DFT results

SnSb2Te4 (R-3m), +0.75% uniaxial strain along [1-100] by r2SCAN+rVV10 → volume per atom 32.8 Å3/atom [measured: unstrained SnSb2Te4 (R-3m): volume 31.94 Å³/atom (diffraction)]
ordered SrTe0.75S0.25 (Pm-3m) by PBEsol → volume per atom 33.9 Å3/atom
Sc5Ge3 (P63/mcm), +1.6% axial strain in the [1-100] direction by PBEsol → volume per atom 19.7 Å3/atom
Sc4BiS3 (I4/mmm), +1% axial strain in the [110] direction by PET-OMAD-S (machine-learned potential) → volume per atom 19.7 Å3/atom
Cu2HgGeS4 (Ama2) by r2SCAN → volume per atom 20.3 Å3/atom [measured: Cu2HgGeS4 (I-42m): volume 19.84 Å³/atom (diffraction)]
Mn8Cr (I4/mmm) by PET-OMat-S (machine-learned potential) → volume per atom 11.2 Å3/atom
BaPd2Sb2 (I4/mmm) by MS-B86bl → volume per atom 24.9 Å3/atom
Ti4CoNi3Ge4 (I-42m) by PBEsol → volume per atom 13.6 Å3/atom
MnZnGa4O8 (F-43m) by MACE-MPA-0 (machine-learned potential) → volume per atom 11.1 Å3/atom
In2Ga3As2Sb3 (R3m) by PBEsol → volume per atom 28.5 Å3/atom
lanthanum zirconium oxide (C2/m), -3% equibiaxial strain in (001) by r2SCAN → volume per atom 17.8 Å3/atom [measured: unstrained La2Zr2O7 (Fd-3m): volume 14.26 Å³/atom (diffraction)]
Pb3CdSSe3 (Cm) by MACE-MPA-0 (machine-learned potential) → volume per atom 27.7 Å3/atom
BeSe2 (C2/m), under 2 GPa by PBEsol → volume per atom 18.0 Å3/atom
Cs2LiYI6 (Fm-3m), +1% uniaxial strain along [110] by B1WC → volume per atom 41.2 Å3/atom
MoRh (Amm2) by MACE-MPA-0 (machine-learned potential) → volume per atom 14.9 Å3/atom
MgCu2SiS2Se2 (C2) by LDA → volume per atom 19.5 Å3/atom
Hf3Pt2PdAl3 (P-62m) by PBEsol → volume per atom 17.1 Å3/atom
LaZn2GeC (Cmcm), +0.8% equibiaxial strain in (001) by PBEsol → volume per atom 17.2 Å3/atom
Fr5BrClI3 (P1), Cm order with 42% unlike pairs by PBEsol → volume per atom 53.4 Å3/atom
carbon diselenide (Pa-3), under 2 GPa by rVV10 → volume per atom 25.2 Å3/atom
carbon (Fd-3m) by GFN1-xTB (tight binding) → volume per atom 5.6 Å3/atom [measured: volume 5.67 Å³/atom (diffraction)]
Cd5HgS5Te (P3m1) by PBEsol → volume per atom 26.2 Å3/atom
Pt4Ni4Ga (I4/mmm) by HSEsol → volume per atom 13.0 Å3/atom
CH8AsN3O4 (P21/c), under 4 GPa by HSE06+D3 → volume per atom 8.0 Å3/atom [measured: CH8AsN3O4 (P21/c) at ambient pressure: volume 9.58 Å³/atom (295 K, diffraction)]